{"formula": "calcium cadmium bromide CaCdBr4", "sg": "P2/m", "case": "under uniaxial strain of +3% in the [001] direction, other dimensions fixed", "xc": "PBE+D3(BJ)", "calculated lowest direct band-gap energy E_dir [eV]": 2.953}
{"formula": "HfSiC2", "sg": "P3m1", "xc": "GGA-PBE", "lattice constant a [Å]": 3.332, "length of lattice vector c [Å]": 11.04, "D_calc [g/cm³]": 7.214, "⟨d_NN⟩ [Å]": 1.984, "shortest C–X distance (X in the first shell) [Å]": 1.859, "longest C–X distance (X = first-shell neighbor) [Å]": 2.235}
{"formula": "antifluorite Mg2Sn", "sg": "Fm-3m", "case": "at 2 GPa", "xc": "CHGNet 0.3.0 (machine-learned potential)", "remark": "without LO-TO splitting", "highest optical phonon frequency at Γ [cm-1]": 200, "measured": "Mg2Sn (antifluorite, Fm-3m) at ambient pressure: highest zone-centre phonon = 221 cm⁻¹ (ceramic, 300 K, Raman spectroscopy)"}
{"formula": "TiRuO3", "sg": "R3c", "case": "-3% biaxial strain in the (0001) plane", "xc": "GGA-PBEsol", "calculated lowest direct band-gap energy E_dir [eV]": 0.196}
{"formula": "scandium bismuth iron oxide ScBi2FeO6", "sg": "R3", "case": "(0001)-plane biaxial strain: +3%", "xc": "revPBE", "harmonic average of the effective mass of holes over crystal directions [m₀]": 3.372, "highest spin moment of any atom [μB]": 3.906}
{"formula": "ordered HfS1.2Se0.8", "sg": "Cm", "xc": "PBE+D3(BJ)", "harmonic average of the effective mass of holes over crystal directions [m₀]": 0.550}
{"formula": "FeCoPtNi", "sg": "Pmmm", "case": "+0.8% uniaxial strain along [001]", "xc": "GGA-PBE", "total magnetic moment per atom [μB per atom]": 1.4, "measured": "unstrained Fe0.25Co0.25Ni0.25Pt0.25 (alloy, Fm-3m): saturation moment per atom = 1.464 μB (magnetization isotherm at 50 K)"}
{"formula": "fluorite PbF2", "xc": "HSE06@PBE", "calculated lowest direct band-gap energy E_dir [eV]": 5.795, "measured": "band gap = 5.0 eV (CaF2 type, approximate)"}